Simulation summary

AlBP₂ (P4̄m2) was studied in PET-OMat-S+D3(BJ) (machine-learned potential), where its directionally averaged lattice thermal conductivity κ_L at 300 K equals 99.34 W/m·K, its lattice contribution to the thermal conductivity normal to the c axis at 300 K equals 104.9 W/m·K, its c-axis κ_lat at 300 K equals 88.20 W/m·K and its directionally averaged lattice thermal conductivity at 300 K without isotope scattering equals 100.8 W/m·K.

Sc₃AlN₄ (P6̄m2) was studied in PBE, where its calculated bandgap equals 1.00 eV.

Hf₂ZrTiN₄ (I4/mmm) was studied in rev-vdW-DF2 (remark: doubtful: it includes the strain energy of another functional's geometry), where its formation energy from the elements equals -1.97 eV per atom.

Within PBE, ZrScN₂ (P4/mmm) is found to have a cell volume per atom of 11.8 Å^3/atom.

Within optB86b-vdW, Zn2STe (P-4m2) (+2.4% biaxial strain in the (001) plane) is found to have a hole eff. mass (directional harmonic avg.) of 0.237 m_0.

ZrTa₂C₃ (I4/mmm) was studied in r2SCAN, where its ρ_0λ along c equals 8.721 10⁻¹⁶ Ω m².

Ga₂BP₃ (P3m1) was studied in PET-MAD-S 1.6 (machine-learned potential), where its lowest optical phonon frequency at Γ (imaginary shown as negative) equals 81.64 1/cm.

Within LDA, potassium tantalate (Pm3̄m) (at 15 GPa) is found to have a conduction-band effective mass of 0.36 m_0. When KTaO3 (Pm-3m) is measured, the electron mass is 0.5 m_e (density-of-states, degenerate n-type, Schottky barrier tunnelling).

Within GW (G₀W₀@PBE), rock-salt magnesium selenide (Fm3̄m) is found to have a calculated smallest valence-to-conduction band gap at the same k-point of 3.711 eV. As measured, MgSe (zincblende, F-43m) has a band gap of 4.0 eV.

Within PBEsol, beta-cristobalite silica (I4̄2d) (remark: without LO-TO splitting) is found to have an ω_max(Γ) of 1110 1/cm. In the lab, SiO2 (rutile (stishovite), P42/mnm) shows a highest zone-centre phonon of 967 cm⁻¹ (Raman scattering).

Within Tersoff (force field), Ge₃Si (P4̄m2) (under biaxial strain of -1.5% in the (001) plane) is found to have a cell volume per atom of 21.5 Å^3/atom.

RbN3 (P4/mmm) was studied in PET-MAD-S 1.6 (machine-learned potential), where its cell volume per atom equals 19.6 Å^3/atom.

Within PBE, rock-salt cesium fluoride (Fm3̄m) is found to have a cell volume per atom of 28.3 Å^3/atom. As measured, CsF (Fm-3m) has a volume of 27.11 Å³/atom (diffraction).

Within r²SCAN+SOC, BaCu2Se2 (I4/mmm) (-1% biaxial strain in the (001) plane) is found to have a calculated bandgap of 0.61 eV. In the lab, unstrained BaCu2Se2 (Pnma) shows a band gap of 1.8 eV (powder, 295 K, diffuse reflectance).

Ru₄Al₃Si (Im3̄m) was studied in PBEsol, where its formation energy from the elements equals -0.69 eV per atom.

gold(I) sulfide (Pn3̄m) (under biaxial strain of +2% in the (001) plane, other dimensions fixed) was studied in PBEsol, where its energy relative to the unstrained structure equals 9.197 meV/atom and its average in-plane stress (σ_xx + σ_yy)/2 (tensile > 0) equals 3.003 GPa.

RuTi₂C₂N (P3̄m1) (keeping the HfTi₂C₂N lattice) was studied in PBEsol, where its ⟨d_NN⟩ equals 2.180 Å and its average of the 6 shortest interatomic distances from the Ru site equals 2.169 Å.

Within r2SCAN, rhombohedral BaTiO3 (R3m) (+1.5% biaxial strain in the (0001) plane, other dimensions held) is found to have an energy relative to the unstrained structure of 5.251 meV/atom and an average in-plane stress (σ_xx + σ_yy)/2 (tensile > 0) of 4.611 GPa.

Within AM05, half-Heusler TiCoSb (F-43m) (at 8 GPa) (remark: doubtful: the differences between the cells may be largely numerical noise or rounding) is found to have a lowest optical phonon frequency at Γ (imaginary shown as negative) of 264.9 1/cm.

niobium trialuminide (I4/mmm) (keeping the CuAl₃ lattice) was studied in WC, where its calculated bandgap equals 0.00 eV. Measurements on unstrained NbAl3 (tI8 (Al3Ti type), I4/mmm) find a band gap of 0 eV (a metal, no gap).

NaAg₂ (Fd3̄m) (under biaxial strain of +0.5% in the (001) plane) was studied in PBEsol, where its density equals 6.521 g/cm^3, its ⟨d_NN⟩ equals 2.932 Å, its d_min(Na–first shell) equals 3.244 Å, its maximum first-shell bond length around sodium equals 3.405 Å and its out-of-plane strain normal to (001) equals -0.513 %.

Within vdW-DF2, Ruddlesden-Popper cesium tetrachlorocadmate is found to have a formation energy from the elements of -2.03 eV per atom. Measurements on it find a formation enthalpy of -1326 kJ/mol (powder, 298.1 K, solution calorimetry).

Within HSE06@PBE, beryllium carbide (Fm3̄m) (under biaxial strain of -1.6% in the (001) plane) is found to have a calculated smallest valence-to-conduction band gap at the same k-point of 5.033 eV.

Within PBEsol, tungsten monoboride (P6̄m2) is found to have a density of 14.31 g/cm^3, a ⟨d_NN⟩ of 2.269 Å, a cell parameter a of 2.948 Å, a lattice constant c of 3.000 Å and an average of the 6 shortest interatomic distances from the B site of 2.269 Å. When WB (tetragonal, I41/amd) is measured, the density is 15730 kg/m³.

Within PBEsol, β-magnesium silicide is found to have a cell volume per atom of 21.0 Å^3/atom. In the lab, Mg2Si (Fm-3m) shows a volume of 21.22 Å³/atom (diffraction).

Within PBE, RbKF₂ (P4/mmm) is found to have a Hill shear modulus of 14.71 GPa, a Hill-averaged Young's modulus of 37.33 GPa, a highest Γ-point phonon frequency of the simulation cell of 196.9 1/cm, a mixing enthalpy with respect to Fm3̄m KF and Fm3̄m RbF of 11.94 meV/atom, a Poisson's ratio (Hill) of 0.269 and a polycrystalline longitudinal sound velocity of 3.890 km s⁻¹.

Within rev-vdW-DF2, löllingite (iron diarsenide) (at 10 GPa) is found to have a calculated bandgap of 0.33 eV. Experiment gives FeAs2 (marcasite/loellingite type, Pnnm) at ambient pressure a band gap of 0.22 eV (thermal gap, from slope Eg/2kT, intrinsic above 170 K, resistivity vs temperature).

Within PBE, tungsten (under biaxial strain of -3% in the (001) plane) is found to have a near-Fermi-level density of states (DOS, window half-width ≈ 0.2 eV) of 0.475 states/eV per atom, a ⟨v_F⟩ of 8.257 10⁵ m/s, an energy relative to the unstrained structure of 55.65 meV/atom, an average in-plane stress (σ_xx + σ_yy)/2 (tensile > 0) of -18.68 GPa, a direction-averaged Drude plasma frequency of 8.264 eV and a basal-plane Drude plasma energy ħω_p of 8.360 eV. Experiment gives unstrained W (Im-3m) a plasma energy of 6.2 eV (295 K, Drude fit) and a plasma energy of 6.41 eV (Drude fit by eye to infrared optical constants).

rock-salt strontium telluride (Fm3̄m) (ε_[001] = -1%, uniaxial) was studied in PW91, where its cell volume per atom equals 37.5 Å^3/atom.

B2 YZn (Pm-3m) was studied in PET-OMAD-S (machine-learned potential), where its cell volume per atom equals 21.8 Å^3/atom. When it is measured, the volume is 22.56 Å³/atom (diffraction).

Within PBEsol, zinc-blende ZnS (strained +2.25% in shear between [001] and [110]) is found to have a ⟨d_NN⟩ of 2.311 Å, a d_min(S–first shell) of 2.311 Å and a maximum first-shell bond length around sulfur of 2.323 Å.

Within r2SCAN, zinc-blende boron phosphide (F4̄3m) (under biaxial strain of +0.75% in the (110) plane) is found to have a cell volume per atom of 11.8 Å^3/atom. Experiment gives unstrained BP (F-43m) a volume of 11.68 Å³/atom (diffraction).